Computed values

Li$_{5}$PO [No. 216] by GGA-PBE => hole mass (harmonic mean over directions) 0.300 m_e
Ga$_{2}$SbAs [No. 156], P3m1 configuration, 25% heteroatomic pairs by GGA-PBEsol => volume 25.6 Å³/atom
ZrTiGe$_{2}$Si$_{2}$ [No. 22], biaxially strained by +1.5% in the (001) plane by GGA-PBE => volume 16.8 Å³/atom
FeSb [No. 194], FM by LAK (remark: doubtful: it includes the strain energy of another functional's geometry) => energy of formation 0.46 eV/atom; vs measured: FeSb (P63/mmc): formation enthalpy -10 kJ/mol, or -0.0518 eV/atom (298 K)
Ti$_{5}$CN$_{4}$ [No. 166] by GGA-PBEsol (remark: doubtful: it includes the strain energy of another functional's geometry) => energy of formation -1.97 eV/atom
ε-Ag$_{3}$Sn [No. 59], biaxially strained by +4.5% in the (010) plane by GGA-PBEsol => density of states within about 0.2 eV of the Fermi level 0.289 states/eV per atom, mean in-plane stress, positive in tension 5.616 GPa
Hf2V [P-3m1] by PET-OMat-S (machine-learned potential) => volume 19.7 Å³/atom
Heusler MnFe$_{2}$Al [No. 225], keeping the MnFe$_{2}$Si lattice by r²SCAN => mean Fermi velocity 1.954 10⁵ m/s, largest spin moment on one atom 2.023 μB
BiNbSe$_{4}$ [No. 115] by revTPSS (remark: doubtful) => density of states within about 0.2 eV of the Fermi level 0.325 states/eV per atom
TaPtTe$_{4}$ [No. 10] by optB88-vdW => density of states within about 0.2 eV of the Fermi level 0.618 states/eV per atom
WMoS$_{2}$Se$_{2}$ [No. 187], biaxially strained by -1.5% in the (0001) plane by MACE-MPA-0+D3(BJ) (machine-learned potential) => volume 18.8 Å³/atom
NbSSe, 2D slab, keeping the MoSSe lattice by GGA-PBE => density of states within about 0.2 eV of the Fermi level 0.924 states/eV per atom
B$_{6}$P [No. 166] by PET-MAD-S 1.6+D3(BJ) (machine-learned potential) => volume 8.6 Å³/atom
α-BiB3O6 [C2], +2.25% biaxial strain in the (100) plane by PET-MAD-S 1.6 (machine-learned potential) (remark: doubtful: it relaxed to a cell whose proportions differ from the given one's by over 8%) => lowest optical phonon at the zone centre (negative if imaginary) 129.0 cm⁻¹
BaSrTi$_{2}$O$_{6}$ [No. 123], at p = 6 GPa by HSEsol => calculated band gap 3.19 eV; vs measured: BaSrTi2O6 (alloy, Pm-3m): band gap 3.46 eV (film, optical absorption edge)
TaAl$_{2}$ [No. 180] by r²SCAN => volume 16.6 Å³/atom